First-principles data

| compound | symmetry | case | experiment | method | remark | result |
|---|---|---|---|---|---|---|
| YKS₂ | R3̄m | - | - | PET-OMat-S (machine-learned potential) | - | lattice thermal conductivity (κxx + κyy + κzz)/3 at 300 K 4.239 W m⁻¹ K⁻¹; phonon thermal conductivity perpendicular to the c-axis at 300 K 5.137 W m⁻¹ K⁻¹; c-axis phonon thermal conductivity κph at T = 300 K 2.442 W m⁻¹ K⁻¹; isotropic average of the lattice thermal conductivity tensor at 300 K in the absence of isotopic disorder 4.268 W m⁻¹ K⁻¹ |
| ordered Zr₀.₅Hf₀.₅C | P4/mmm | in the ZrTaC₂ lattice | - | r2SCAN | - | electronic density of states near the Fermi level (within about 0.2 eV) 0.118 states/eV per atom; Hill-averaged shear modulus GH 210.1 GPa; polycrystalline Young's modulus (Hill) 512.5 GPa; elastic stiffness constant C11 565.5 GPa; elastic stiffness constant C12 198.2 GPa; elastic stiffness constant C13 138.1 GPa |
| rock-salt scandium monoantimonide | - | under biaxial strain of +1% in the (110) plane | - | PBE | without LO-TO splitting | ω_max(Γ) 208 cm⁻¹ |
| 2H-SnS2 | P-3m1 | +1.6% biaxial strain in the (0001) plane, other dimensions held | unstrained SnS2 (CdI2 type, P-3m1): smallest direct gap 2.88 eV (single crystal, forbidden direct transitions, optical absorption) | LDA | - | calculated minimum direct energy gap 1.130 eV |
| wurtzite cadmium(II) selenide | P6₃mc | - | hole mass 0.6 m_e (density-of-states) | rSCAN | - | mh* (harmonic average over directions) 0.261 m₀ |
| perovskite potassium trifluoromagnesate | - | - | shear modulus 48.8 GPa, C11 138 GPa, C12 44.1 GPa (298 K, ultrasonic pulse superposition), C44 50 GPa (298 K, ultrasonic pulse superposition), Poisson's ratio 0.234 (perovskite, single crystal, 298 K, Hill average of single-crystal constants, ultrasonic pulse) | PBEsol | - | Hill-averaged shear modulus GH 47.95 GPa; polycrystalline Young's modulus (Hill) 118.5 GPa; elastic stiffness constant C11 142.1 GPa; elastic stiffness constant C12 41.03 GPa; elastic stiffness constant C44 46.29 GPa; Hill-averaged Poisson ratio 0.236 |
| H₂CdO₂ | P3̄m1 | under biaxial strain of -2.4% in the (0001) plane | - | LDA | doubtful | mh* (harmonic average over directions) 1.023 m₀ |
| 4H-metallic silver | - | P63/mmc symmetry prior to optimization | Ag (Fm-3m): resistivity 1.59 μΩ cm (DC), electron–phonon coupling constant 0.13 (recommended thermodynamic lambda); Ag (fcc, Fm-3m): resistivity 1.6 μΩ cm (293 K) | PBEsol | - | 300 K lattice-scattering resistivity in the basal plane 1.827 μΩ cm; phonon contribution to the c-axis resistivity at 300 K 1.790 μΩ cm; electron-phonon coupling parameter 0.130; electron MFP at 300 K 48.32 nm |
| AlCuIr₂ | P3m1 | - | - | PBEsol | - | orientation-averaged ρλ product 9.829 10⁻¹⁶ Ω m²; in-plane ρλ product 8.813 10⁻¹⁶ Ω m²; out-of-plane (c-axis) ρλ product 12.78 10⁻¹⁶ Ω m²; Hill-averaged Poisson ratio 0.285; polycrystalline longitudinal sound velocity 5.231 km/s; isotropic aggregate VS 2.869 km/s |
| Sn₃Au | Pm3̄m | - | - | PBE | - | bulk elastic modulus 60 GPa |
| Zn₂SeO | P4̄m2 | - | - | PBE | doubtful | electronic density of states near the Fermi level (within about 0.4 eV) 0.036 states/eV per atom |
| ordered W₀.₅Mo₀.₅N | P3m1 | - | - | PBE | - | electronic density of states near the Fermi level (within about 0.2 eV) 0.659 states/eV per atom; average band velocity magnitude at EF 3.623 10⁵ m/s |
| alpha-elemental tin | - | under biaxial strain of +0.75% in the (110) plane | unstrained Sn (Fd-3m): volume 34.19 Å³/atom (diffraction) | GFN1-xTB (tight binding) | - | average volume per atom 34.7 Å³/atom |
| HgCd₂S₂Se | I4̄m2 | - | - | PET-MAD-S 1.6 (machine-learned potential) | - | elastic stiffness constant C44 19.80 GPa; Hill-averaged Poisson ratio 0.382; polycrystalline longitudinal sound velocity 3.497 km/s; isotropic aggregate VS 1.527 km/s; θD^el 171.6 K |
| AlB2-type titanium diboride | - | under uniaxial strain of +2.4% in the [11̄00] direction, other dimensions fixed | unstrained TiB2 (P6/mmm): resistivity 6.7 μΩ cm (single crystal, 298 K, 16.5 and 90 deg to growth axis) | r2SCAN | - | room-temperature resistivity 7.6 μΩ cm |
| 3C-SiC | F-43m | -3% uniaxial strain along [001] | unstrained SiC (3C, F-43m): band gap 2.2 eV (bulk) | TPSS | - | calculated band gap 1.07 eV |